DFT results

LiInS2 (lithium indium sulfide) [Pmn21] by DFT (r2SCAN) → density 3.354 g/cm³, mean distance to the nearest neighbour 2.406 Å, lattice constant a 4.037 Å, lattice constant b 8.141 Å, lattice constant c 5.601 Å, mean distance from the Li site to its 4 nearest neighbours 2.443 Å [experiment: LiInS2 (orthorhombic, Pna21): density 3.54 g/cm³]
K2OsO2Br2Cl2 [Fmmm] by hybrid DFT (HSE06) (remark: doubtful: the cell and its end members may not have kept one structure) → energy of mixing from K2OsO2Cl4 and K2OsO2Br4 in the I4/mmm structure 1.728 meV/atom
MnP-type nickel monogermanide by PBEsol+DMFT → largest lasting moment of a d shell in the paramagnet 0.042 μB, largest instantaneous moment of a d shell 0.986 μB, mass enhancement of the quasiparticles 1.159
Sr2AgGa [Amm2] by DFT-PBEsol → resistivity at 300 K 36.3 μΩ cm
BaRuRhP2 [I-4m2] by DFT (r2SCAN) → density of states within about 0.2 eV of the Fermi level 0.331 states/eV per atom, Drude plasma energy (mean over directions) 3.473 eV, Drude plasma energy (in the basal plane) 3.982 eV, Drude plasma energy (along c) 2.113 eV, resistivity times mean free path, ρλ (mean over directions) 23.88 10⁻¹⁶ Ω m², resistivity times mean free path, ρλ (in the basal plane) 18.10 10⁻¹⁶ Ω m²
dhcp palladium [P63/mmc], uniaxially strained by -1.6% along [11-20] by MACE-MPA-0 (machine-learned potential) → volume 15.5 Å³ per atom [experiment: unstrained Pd (Fm-3m): volume 14.75 Å³/atom (diffraction)]
Ga5N4As [Imm2] by DFT (r2SCAN) → density 6.053 g/cm³, mean distance to the nearest neighbour 2.000 Å, lattice constant a 3.331 Å, lattice constant b 16.87 Å, lattice constant c 4.682 Å, mean distance from the Ga site to its first shell of neighbours 1.987 Å
SrGeBr6 [Fm-3m] by DFT (r2SCAN) (remark: doubtful) → static dielectric constant 11.7
Ba3OS2 [P-3m1] by DFT-PBEsol → hole mass (harmonic mean over directions) 0.637 m_e, shear modulus (Hill average) 23.44 GPa, Young's modulus (Hill average) 61.24 GPa, elastic constant C11 76.14 GPa, elastic constant C12 43.43 GPa
F [I4/m], at 2 GPa by DFT (LDA) → calculated band gap 2.56 eV
MoPd4 [I4/m] by MEAM (force field) → lowest optical phonon at the zone centre (negative if imaginary) 122.7 cm⁻¹
SrPbSn2O6 [Imm2] by DFT-PBEsol → calculated smallest direct gap 2.205 eV
MgNb2O6 (magnesium metaniobate) [C2/m] by DFT (r2SCAN) → hole mass (harmonic mean over directions) 2.385 m_e
Ti2Ir2BiSb [P-4m2], on the lattice of Hf2Ir2BiSb by DFT-PBEsol (remark: without LO-TO splitting) → highest zone-center phonon frequency 235 cm⁻¹
MgTi2Rh3 [P4/mmm] by BLYP+SOC → density of states within about 0.2 eV of the Fermi level 0.796 states/eV per atom
BaRhAs2 [R-3m] by r2SCAN+SOC → volume 22.8 Å³ per atom
La2B3C [Imm2] by DFT-PBEsol → formation energy -0.25 eV per atom
NaAlPH [P63mc] by DD-RSH-CAM → calculated smallest direct gap 4.221 eV
CdAlSbS [R3m] by MACE-MPA-0+D3(BJ) (machine-learned potential) → elastic constant C44 15.61 GPa, Poisson's ratio (Hill average) 0.361, longitudinal speed of sound in a polycrystal 4.058 km/s, transverse speed of sound in a polycrystal 1.894 km/s, elastic Debye temperature 212.3 K
LaZnGe3 [I-4m2] by BEEF-vdW → formation energy -0.28 eV per atom
ScInTe2 [Cm] by hybrid DFT (HSE06) → volume 31.2 Å³ per atom
Pt2Al [I4/mmm] by DFT-PBEsol → volume 14.4 Å³ per atom
ordered CuSn0.5Ge0.5As2 [I-4] by DFT-PBEsol → formation energy 0.03 eV per atom
SrMg2InSn [I4mm] by DFT-PBEsol → resistivity at 300 K 15.3 μΩ cm